Simulation summary

Within DFT-HSE06, a neutral P vacancy in B6N5P (space group Pmm2) (48-atom cell) is found to have a calculated widest gap near the Fermi level of 2.939 eV and a calculated gap between filled and empty levels of 0.000 eV.

Within DFT-HSE06, the neutral Zn vacancy (site 1 of 5) in CdZn5S5Se (space group Cm) (simulation box of 36 atoms) is found to have a calculated widest gap near the Fermi level of 2.566 eV and a calculated gap between filled and empty levels of 0.000 eV.

Na2TlFeO4 (space group P2/m) was studied in HISS, where its calculated widest gap near the Fermi level equals 3.473 eV, its calculated gap between filled and empty levels equals 3.473 eV and its largest spin moment on one atom equals 4.260 μB.

Within M11-L, Pd on the Ca site in K2NiF4-type dicalcium silicate (25% Pd doping) is found to have a calculated widest gap near the Fermi level of 2.453 eV and a calculated gap between filled and empty levels of 2.453 eV.

Within optB88-vdW, Ru on the Os site in OsSbTe (space group P21/c) (substituted fraction x = 1/16) is found to have a calculated widest gap near the Fermi level of 0.869 eV and a calculated gap between filled and empty levels of 0.869 eV.

A neutral Bi interstitial in NaLi2BiBr6 (space group R3) (simulation box of 40 atoms) was studied in WC, where its calculated widest gap near the Fermi level equals 1.920 eV and its calculated gap between filled and empty levels equals 0.000 eV.

Vanadium on the Si site in low quartz (silica) (substituted fraction x = 1/9) was studied in M06-SX, where its calculated widest gap near the Fermi level equals 3.772 eV, its calculated gap between filled and empty levels equals 3.772 eV, its net spin moment of the cell equals 1 μB and its largest spin moment on one atom equals 0.961 μB. Measurements on undoped SiO2 (quartz, P3121) find a band gap of 9.0 eV (approximate).

Within r²SCAN+D4, the neutral Cl vacancy (next to 2 Li and 1 Tl) in LiTlCl4 (space group C2/m) (simulation box of 36 atoms) (remark: doubtful) is found to have a calculated widest gap near the Fermi level of 1.163 eV and a calculated gap between filled and empty levels of 0.000 eV.

Ca substituting for Cd in cinnabar-type CdTe (space group P3121) (3.7% Ca) was studied in DFT-HSE06, where its calculated widest gap near the Fermi level equals 0.937 eV and its calculated gap between filled and empty levels equals 0.937 eV. As measured, undoped CdTe (F-43m) has a band gap of 1.5 eV (single crystal, 300 K, photoacoustic absorption edge).

Within HSE12, Mg3V2O8 (magnesium orthovanadate) (space group Cmce) is found to have a calculated widest gap near the Fermi level of 5.482 eV and a calculated gap between filled and empty levels of 5.482 eV. When Mg3V2O8 (Cmce) is measured, the optical gap is 3.85 eV (fundamental absorption boundary, optical absorption).

Within DD-r²SCANH, the neutral Al vacancy (next to 3 As and 1 P) in In2Al3PAs4 (space group R3m) (simulation box of 40 atoms) (remark: doubtful: the moment doesn't fit the electron count, so bands are partly filled on this k-mesh) is found to have a calculated widest gap near the Fermi level of 0.615 eV, a calculated gap between filled and empty levels of 0.000 eV, a net spin moment of the cell of 2 μB and a largest spin moment on one atom of 0.437 μB.

Se on the O site (next to 6 Ba) in Ba3NiO4 (space group R-3c) (substituted fraction x = 1/16) was studied in DFT-HSE06, where its calculated widest gap near the Fermi level equals 3.208 eV, its calculated gap between filled and empty levels equals 3.208 eV, its net spin moment of the cell equals 8 μB and its largest spin moment on one atom equals 1.559 μB.

Within DFT-PBEsol, Mn substituting for Cu in delafossite YCuO2 (space group R-3m) (1 in 7) (remark: doubtful) is found to have a calculated widest gap near the Fermi level of 0.730 eV. In experiments on undoped YCuO2 (phase not stated), the optical gap is 3.5 eV.

Within AM05, Ge7Si (space group P-4m2) is found to have a calculated widest gap near the Fermi level of 0.220 eV and a calculated gap between filled and empty levels of 0.220 eV.

Within DFT-HSE06, Sc3GaN4 (space group Cmmm) is found to have a calculated widest gap near the Fermi level of 1.593 eV and a calculated gap between filled and empty levels of 1.593 eV.

S on the Te site (site 2 of 3) in Zn2SeTe (space group Cm) (substituted fraction x = 1/9) was studied in evGW0@r²SCAN, where its calculated widest gap near the Fermi level equals 2.082 eV and its calculated gap between filled and empty levels equals 2.082 eV. Measurements on undoped ZnSe0.5Te0.5 (alloy, F-43m) find a band gap of 2.12 eV.

Within DFT-PBEsol, Zn on the Cu site in Cu3VSe4 (copper vanadium selenide) (space group P-43m) (substituted fraction x = 1/12) is found to have a calculated widest gap near the Fermi level of 0.565 eV and a calculated gap between filled and empty levels of 0.000 eV.

Within LAK, a neutral Si-on-Ge antisite defect (site 3 of 5) in Sn2Ge5Si (space group Pmm2) (simulation box of 32 atoms) is found to have a calculated widest gap near the Fermi level of 0.270 eV and a calculated gap between filled and empty levels of 0.270 eV.

Within DFT-HSE06, the neutral Ba vacancy (14-fold site) in Ba2AlSiP (space group P-1) (simulation box of 30 atoms) is found to have a calculated widest gap near the Fermi level of 0.674 eV and a calculated gap between filled and empty levels of 0.000 eV.

Within TM, Ga on the Si site in Cu2MnSiSe4 (space group Pmn21) (substituted fraction x = 1/4) is found to have a calculated widest gap near the Fermi level of 0.576 eV and a calculated gap between filled and empty levels of 0.000 eV.

K3AuSe2 (space group R-3c) was studied in optPBE-vdW, where its calculated widest gap near the Fermi level equals 2.076 eV and its calculated gap between filled and empty levels equals 2.076 eV.

Within DFT-HSE06, Ga on the B site in CuBC4N4 (copper(I) tetracyanoborate) (space group P-43m) (substituted fraction x = 1/4) is found to have a calculated widest gap near the Fermi level of 4.696 eV and a calculated gap between filled and empty levels of 4.696 eV.

Within DFT-HSE06, the neutral S vacancy (site 3 of 3) in Pb5S3SeTe (space group Imm2) (simulation box of 30 atoms) is found to have a calculated widest gap near the Fermi level of 0.389 eV and a calculated gap between filled and empty levels of 0.389 eV.

Within r²SCAN+rVV10, a neutral As vacancy (site 4 of 5) in As5Te7I (space group P1) (26-atom cell) is found to have a calculated widest gap near the Fermi level of 0.278 eV and a calculated gap between filled and empty levels of 0.000 eV.

P substituting for Se (site 4 of 4) in Ga3Se2S (space group P3m1) (1 in 12) was studied in HSE06+D3(BJ) (remark: doubtful: the cells may be in different spin or electronic states, so their differences needn't come from the stated change), where its calculated widest gap near the Fermi level equals 1.045 eV.

Within DFT-HSE06, Sr2FeNbO6 (strontium iron niobate) (space group P21/c) (remark: not the ground state) is found to have a calculated widest gap near the Fermi level of 2.771 eV, a calculated gap between filled and empty levels of 2.771 eV and a largest spin moment on one atom of 4.189 μB. When Sr2FeNbO6 (cubic double perovskite, Fm-3m) is measured, the band gap is 2.06 eV.

Within DFT-HSE06, Sb substituting for P (site 2 of 2) in IrP2 (space group P21/c) (3.12% Sb) is found to have a calculated widest gap near the Fermi level of 1.077 eV and a calculated gap between filled and empty levels of 1.077 eV. When undoped IrP2 (P21/c) is measured, the optical gap is 1.1 eV (300 K, direct).

Within rMGGAC, CsK2YI6 (space group R3) is found to have a calculated widest gap near the Fermi level of 4.435 eV and a calculated gap between filled and empty levels of 4.435 eV.

Pb substituting for In (site 2 of 2) in In3Al3B2N8 (space group Cmm2) (1 in 6) was studied in r²SCANh (remark: doubtful: the run may have ended in a false, metastable or unconverged electronic or spin state), where its calculated widest gap near the Fermi level equals 0.704 eV, its calculated gap between filled and empty levels equals 0.000 eV, its net spin moment of the cell equals 0.000 μB and its largest spin moment on one atom equals 0.000 μB.

The neutral O vacancy (next to 2 Ga and 1 Ta) in Ga2TaSbO8 (space group Cmmm) (simulation box of 24 atoms) was studied in mBJ, where its calculated widest gap near the Fermi level equals 2.970 eV and its calculated gap between filled and empty levels equals 0.000 eV.

As on the P site in BaTiP2S8 (space group P-3) (substituted fraction x = 1/6) was studied in DFT-r2SCAN, where its calculated widest gap near the Fermi level equals 0.885 eV and its calculated gap between filled and empty levels equals 0.885 eV.

Within DFT-HSE06, a neutral As-on-Ga antisite defect (site 2 of 2) in In3Ga2Al2As7 (space group P1) (simulation box of 28 atoms) is found to have a calculated widest gap near the Fermi level of 0.465 eV and a calculated gap between filled and empty levels of 0.465 eV.